First-principles data

Ag1 La2 Zn3 (No. 8) by DFT (r2SCAN) -> phonon-limited resistivity at 300 K 94.8 μΩ cm
Cl4 F2 Na2 Sn1 (No. 12) by DFT (PBEsol) -> highest zone-centre vibration of the computed cell 458.5 cm⁻¹
Co6 Li1 P4 (No. 187) by DFT (r2SCAN) -> density 6.694 g/cm³, mean distance to the nearest neighbour 2.234 Å, lattice constant a 6.470 Å, lattice constant c 3.315 Å, mean distance from the Li site to its 12 nearest neighbours 2.713 Å
Ca1 Ir1 Pt1 Si2 (No. 119) by DFT (r2SCAN) -> lowest optical phonon at the zone centre (negative if imaginary) 103.7 cm⁻¹
HfTa2WC4 (Pmm2) by DFT (PBEsol) (remark: without LO-TO splitting) -> top optical phonon 707 cm-1
Au2 Li1 Zn4 (No. 166) by DFT-LDA -> density of states within about 0.2 eV of the Fermi level 0.281 states/eV per atom
YAgSeTe (R-3m) by DFT (PBEsol) -> mean electron mass 0.57 m_e
Al3 Ru1 Ta2 (No. 194) by MACE-MPA-0 (machine-learned potential) -> energy of formation -0.45 eV/atom
H6 Mn1 Na3 (No. 148), (11-20) in-plane biaxial strain of -3.6%, no out-of-plane cell relaxation by DFT (PBEsol) -> net moment 0.20 μB/atom
Sn3PO4F3 (R3) by EV93 -> mean electronic relative permittivity 3.402, long-wavelength refractive index (mean over directions) 1.845, birefringence (extraordinary less ordinary index) -0.005; vs experiment: size of the birefringence 0.027 (at 546 nm, polarizing microscope with Berek compensator)
Ga2Al3As5 (Cm), at 4 GPa by DFT (PBEsol) -> lowest optical phonon at the zone centre (negative if imaginary) 65.37 cm⁻¹, mean electronic relative permittivity 10.50, long-wavelength refractive index (mean over directions) 3.241
Ag1 Sb1 Sr1 (No. 187) by DFT-LDA -> energy of formation -0.73 eV/atom
Mg1 Te1 (No. 216) by RS-DDH -> calculated smallest direct gap 3.616 eV; vs experiment: band gap 3.6 eV
Al3 Ta1 Ti2 (No. 65) by DFT (r2SCAN) -> lattice constant a 3.984 Å, lattice constant b 11.91 Å, lattice constant c 4.087 Å, density 6.127 g/cm³, mean distance to the nearest neighbour 2.805 Å
Al2 As2 In1 N1 (No. 119), under biaxial strain of +2% in the (001) plane by hybrid DFT (HSE06) -> calculated band gap 0.60 eV
Al2 Ba1 Cd1 Si1 (No. 44) by PET-MAD-S 1.6 (machine-learned potential) -> bulk modulus 55 GPa
As4 Au1 Zr2 (No. 115) by HSE12s+SOC -> calculated band gap 0.00 eV
Mo1 Ta4 (No. 166), [11-20] axis strained uniaxially by +2.25% by EAM (force field) (remark: without LO-TO splitting) -> top optical phonon 186 cm-1
Br5 Ca1 Cl1 Mg1 Tl2 (No. 1) by DFT (r2SCAN) -> highest zone-centre vibration of the computed cell 266.1 cm⁻¹, energy of mixing from CaMgTl2Cl6 and CaMgTl2Br6 in the R-3 structure -1.433 meV/atom
Cu4 Ti3 (No. 139), [001] axis strained uniaxially by +1% by HISS -> net moment 0.09 μB/atom
Mg1 Zn1 Zr1 (No. 129), under biaxial strain of +1.2% in the (001) plane by PET-MAD-S 1.6 (machine-learned potential) (remark: doubtful: it relaxed to a cell whose proportions differ from the given one's by over 8%; without LO-TO splitting) -> top optical phonon 254 cm-1
As2 Bi1 Sc6 Se3 (No. 12) by DFT (PBEsol) -> density of states within about 0.4 eV of the Fermi level 0.440 states/eV per atom, shear modulus (Hill average) 51.07 GPa, Young's modulus (Hill average) 127.8 GPa, Poisson's ratio (Hill average) 0.252, longitudinal speed of sound in a polycrystal 5.167 km/s, transverse speed of sound in a polycrystal 2.976 km/s
Cs2Rb2MgCd3P4 (Fmm2) by DFT (PBEsol) (remark: doubtful) -> mean electronic relative permittivity 8.201, long-wavelength refractive index (mean over directions) 2.864
Cd7S4Te3 (R3m) by Stillinger-Weber (force field) (remark: without LO-TO splitting) -> top optical phonon 360 cm-1
Cu3 Ga1 Ti2 (No. 166) by DFT (PBEsol) -> volume 13.6 Å³/atom
C2 Ge1 Si1 (No. 115) by r2SCAN+D3(BJ) -> calculated band gap 1.79 eV
Sn2Ge2SeS2Te (Pm) by rVV10 -> volume 27.4 Å³/atom
K2 Se3 Sn1 (No. 2), under biaxial strain of -1% in the (001) plane by DFT (PBEsol) -> energy relative to the unstrained cell 0.477 meV/atom, mean in-plane stress, positive in tension -0.232 GPa
Al1 Cu1 Se4 Sn1 (No. 82), (001) in-plane biaxial strain of +2%, no out-of-plane cell relaxation by hybrid DFT (HSE06) -> lowest optical phonon at the zone centre (negative if imaginary) 63.07 cm⁻¹
H4SnNCl3 (R3), at 3 GPa by r2SCAN+D3(BJ) -> calculated smallest direct gap 1.361 eV
LiZn2GaSe4 (I-42m) by HISS -> elastic constant C13 45.06 GPa, elastic constant C33 78.58 GPa, elastic constant C44 37.24 GPa, Poisson's ratio (Hill average) 0.291, longitudinal speed of sound in a polycrystal 4.351 km/s, transverse speed of sound in a polycrystal 2.361 km/s
cubic BaF2 (No. 225), relaxed from C2/m by PET-OMAD-S (machine-learned potential) -> shear modulus (Hill average) 22.10 GPa, Young's modulus (Hill average) 59.43 GPa, elastic constant C11 91.77 GPa, elastic constant C12 49.82 GPa, elastic constant C44 22.88 GPa, energy relative to the fluorite structure 0.000 meV/atom; vs experiment: shear modulus 25.1 GPa (frankdicksonite, 298 K), Young's modulus 65.6 GPa (295 K, Hill average of single-crystal elastic constants), C11 91.1 GPa (single crystal, 300 K), C12 41.6 GPa (298 K, adiabatic), C44 25 GPa